Computed values

Hf1 Sn1 Te6 Zr1 (P312); r²SCAN+D3(BJ) (remark: without LO-TO splitting); top optical phonon: 191 cm-1
F1 Li1 O3 Te1 (C2/m); PBEsol0; theoretical band gap: 4.89 eV
Ir1 Ni1 Sb1 (P4/nmm); HSE; theoretical band gap: 0.00 eV
Ga1 Ir2 Sc1 (Fm-3m), (110) in-plane biaxial strain of -1%; HSE; theoretical band gap: 0.00 eV
Al4 As2 P1 Sb1 (Pmm2); GGA-PBEsol; energy of formation: -0.36 eV/atom
Lu1 O4 Sb1 (C2/m); HSE; theoretical band gap: 4.34 eV
ScRhZnAu (Pmmm); r²SCAN; energy of formation: -0.67 eV/atom
Al1 Ga1 N1 P1 (R3m); GGA-PBEsol; shear modulus (Hill average): 50.84 GPa; Young's modulus (Hill average): 132.1 GPa; elastic constant C11: 170.1 GPa; elastic constant C12: 73.56 GPa; elastic constant C13: 62.73 GPa; elastic constant C33: 257.4 GPa
NaNbF6 (Fm-3m); AM05; volume: 19.0 Å³/atom
Hg1 Mg1 Y1 Zn2 (I-4m2); r²SCAN-L; volume: 20.5 Å³/atom
Ag1 C2 Cu1 N2 O2 (C2/m); rVV10; bulk modulus: 24 GPa
orthorhombic perovskite YInO3, (010) in-plane biaxial strain of -0.8%; GGA-PBEsol; static permittivity: 25.9; vs experiment: unstrained YInO3 (hexagonal, P63cm): static permittivity = 10 (298 K, impedance analysis)
Cd1 Hg1 Se3 Zn1 (Cc), uniaxial strain ∥ [010]: -1%; PET-OMat-S (machine-learned potential); lowest optical phonon at the zone centre (negative if imaginary): 27.66 cm⁻¹
Ga3 Mg3 Pd1 Pt2 (P-62m); GGA-PBEsol (remark: doubtful); density of states within about 0.2 eV of the Fermi level: 0.298 states/eV per atom
Li2 Pb1 (Cmcm); MACE-MPA-0 (machine-learned potential); shear modulus (Hill average): 15.64 GPa; Young's modulus (Hill average): 38.95 GPa; Poisson's ratio (Hill average): 0.245; longitudinal speed of sound in a polycrystal: 2.809 km/s; transverse speed of sound in a polycrystal: 1.633 km/s; elastic Debye temperature: 195.9 K
Ac2 Br2 S1 Se1 (P-4m2); GGA-PBEsol; highest zone-centre vibration of the computed cell: 232.8 cm⁻¹; energy of mixing from AcSBr and AcSeBr in the P4/nmm structure: 11.03 meV/atom
As1 Au1 K1 Rb1 (Amm2); HSE; theoretical smallest direct gap: 1.520 eV
Br3 Cs1 Pb1 (R-3c); r²SCAN; theoretical band gap: 2.30 eV
NaLuSb2O6 (R3); HISS; theoretical band gap: 3.77 eV
Ca1 P4 Pd2 (I4/mmm); PET-OMat-S (machine-learned potential); volume: 19.2 Å³/atom
Al6 Cu1 Rh1 (Fm-3m); LDA; volume: 14.1 Å³/atom
Br2 Cl1 In2 Na1 (I4/mmm); r²SCAN (remark: without LO-TO splitting); top optical phonon: 233 cm-1
Co1 Mn8 (I4/mmm), in the CoNi8 lattice; PET-OMat-S (machine-learned potential); lowest optical phonon at the zone centre (negative if imaginary): 148.6 cm⁻¹
Cu1 Ga3 P2 Se2 (P-4m2); SG4; energy of formation: -0.39 eV/atom
Ru2 V1 Zn1 (P4/mmm), 12 GPa; r²SCAN+SOC; volume: 12.7 Å³/atom
Cd4 S1 Se2 Te1 (P-4m2), 2 GPa; GGA-PBEsol; theoretical smallest direct gap: 0.510 eV
TaRhNi (P63/mmc); LDA; energy of formation: -0.45 eV/atom
Ag3 Hf1 Na1 S4 (P-43m); MS2; volume: 25.0 Å³/atom
alpha-CdSO4, 8 GPa; r²SCAN; elastic Debye temperature: 397.4 K
Rh1 Sn2 (Fm-3m); GGA-PBEsol; volume: 21.0 Å³/atom; vs experiment: Rh1 Sn2 (I4/mcm): volume = 19.37 Å³/atom (diffraction)
Ba2 La1 O6 Ru1 (P-1), 8 GPa; PET-OMat-S (machine-learned potential) (remark: not the ground state); volume: 15.1 Å³/atom; vs experiment: Ba2 La1 O6 Ru1 (P-1) at ambient pressure: volume = 15.59 Å³/atom (diffraction)
Cd1 Hg1 Se1 Te1 (R3m), (0001) in-plane biaxial strain of +2%; Stillinger-Weber (force field) (remark: without LO-TO splitting); top optical phonon: 233 cm-1